DFT results

K$_{6}$SrBr$_{8}$ in Fm$\bar{3}$m; diffusion Monte Carlo on cohesion (with LDA's fixed nodes, against r2SCAN); ΔE$_{coh}$ (DMC − DFT): 0.10 eV atom⁻¹
V8MoCr2 in C2/m, (601) surface; r²SCAN; work function φ: 4.51 eV
CaRuO$_{4}$ in P$\bar{1}$; r²SCAN; compression modulus: 84 GPa
Fe$_{3}$Co$_{4}$Ga in P4/mmm; r²SCAN; magnetic moment: 1.87 μB per atom
CeN in Fm$\bar{3}$m; DFT-LDA; E$_{form}$: -1.69 eV atom⁻¹ [experiment: formation enthalpy -340.2 kJ/mol, or -1.763 eV/atom (oxide-melt drop solution calorimetry)]
CuAlTe2 in I-42d; HSE06+D3; magnetic moment: 0.00 μB per atom
double perovskite Ca$_{2}$ScNbO$_{6}$; HSE; computed band gap E$_{g}$: 4.91 eV
LaNiGa in P2$_{1}$/c; r²SCAN; compression modulus: 65 GPa
TiRe$_{2}$ (101) surface in I4/mmm; r²SCAN; surface energy: 3.61 J m-2
SeS$_{7}$ in P$\bar{1}$; r2SCAN+rVV10; E$_{form}$: 0.02 eV atom⁻¹
Y2MgZrO6 in P21/c; r²SCAN; volume: 12.2 Å³ per atom
YCo$_{2}$Si in Cmcm; r²SCAN; largest local moment: 1.39 Bohr magnetons; saturation magnetisation μ_0M_s: 0.00 T; absolute spin polarisation at the Fermi level: 0.00 %; E(lowest non-FM order) − E(FM): -34 meV per magnetic atom
Hf$_{2}$VC$_{3}$ in Immm; r²SCAN; magnetic moment: 0.00 μB per atom
Ca$_{3}$PCl$_{3}$ perovskite; diffusion Monte Carlo on cohesion (with LDA's fixed nodes); E$_{coh}$ (DMC): 4.10 eV atom⁻¹
MnIr$_{5}$ in P2/m; r²SCAN; compression modulus: 313 GPa
Al$_{4}$SbAs$_{3}$ in P$\bar{4}$3m; HSE; computed minimum direct band gap: 1.36 eV
MnPd$_{5}$ in P$\bar{6}$2m; r²SCAN; volume: 15.0 Å³ per atom
Tc3Ni in P63/mmc; r²SCAN; density: 11.11 g/cm³; energy relative to competing phases: -63 meV atom⁻¹; E$_{coh}$: 5.97 eV atom⁻¹; DOS(E$_{F}$): 0.51 per eV per atom
Tl2NiMn2O6 in R-3; r2SCAN+U (remark: the magnetic order is undecided); largest local moment: 2.67 Bohr magnetons; saturation magnetisation μ_0M_s: 0.26 T; E(lowest non-FM order) − E(FM): -19 meV per magnetic atom
CuV$_{2}$O$_{6}$ (10$\bar{1}$) surface in P$\bar{1}$; r²SCAN; surface energy: 0.44 J m-2
LuAsP4 in P21/m; r2SCAN+rVV10; E$_{form}$: -0.58 eV atom⁻¹
hercynite (FeAl$_{2}$O$_{4}$); r²SCAN; rigidity modulus: 84 GPa; Young's modulus: 222 GPa [experiment: shear modulus 84 GPa (hercynite spinel)]
TiVTc$_{2}$ in Fm$\bar{3}$m; r²SCAN; density: 8.66 g/cm³; energy relative to competing phases: 6 meV atom⁻¹; E$_{coh}$: 5.97 eV atom⁻¹; DOS(E$_{F}$): 0.71 per eV per atom
NiMnSc$_{2}$O$_{6}$ in P2$_{1}$/c; r2SCAN+U; density: 5.05 g/cm³; energy relative to competing phases: 22 meV atom⁻¹